Computed values

According to PBEsol, Nowotny–Juza ZnLiAs has a bulk modulus of 60 GPa.
At the PET-OMAD-S (machine-learned potential) level, CaSr₂NSb (P4/mmm) shows a bulk modulus of 53 GPa.
According to PET-MAD-S 1.6 (machine-learned potential), Al₂GaNSb₂ (Cm) has a bulk modulus of 70 GPa.
According to PET-OMat-S (machine-learned potential), Pb₃MgSe₄ (Pm-3m) has a bulk modulus of 49 GPa.
At the PBEsol level, ScAgS₂ (R-3m) shows a bulk modulus of 86 GPa.
According to PBEsol, SnSi₃ (P3m1) (biaxial ε∥ = -2%, (0001) plane) has a bulk modulus of 84 GPa.
At the LDA level, Pb₄SeS₃ (Pm-3m) shows a bulk modulus of 64 GPa.
At the PBE level, B2 CsCl shows a bulk modulus of 22 GPa. When it is measured, the bulk modulus is 18.2 GPa (295 K, average of room-temperature measurements in Landolt-Börnstein).
According to PET-OMAD-S (machine-learned potential), Cd₂CaAs₂ (P-3m1) has a bulk modulus of 54 GPa.
At the PBEsol level, wurtzite InN (P6₃mc) (pressure: 6 GPa) shows a bulk modulus of 162 GPa. In experiments on InN (P63mc) at ambient pressure, the bulk modulus is 125.5 GPa (powder, x-ray diffraction in a diamond-anvil cell).
At the PBEsol level, Ti₃SiRu₄ (Im-3m) shows a bulk modulus of 249 GPa.
At the PET-OMat-S (machine-learned potential) level, TaZrC₂ (P4/mmm) shows a bulk modulus of 266 GPa.
According to PBEsol, cubic CdSe (F-43m) has a bulk modulus of 52 GPa. Measurements on CdSe (P63mc) find a bulk modulus of 53 GPa.
According to PBEsol, GeC (R-3m) (biaxial ε∥ = +2.4%, (0001) plane) has a bulk modulus of 133 GPa.
At the PBEsol level, Al4PAsSb2 (I-42m) shows a bulk modulus of 64 GPa.
At the RPBE level, Ag₃TlMg₄ (Im-3m) shows a bulk modulus of 50 GPa.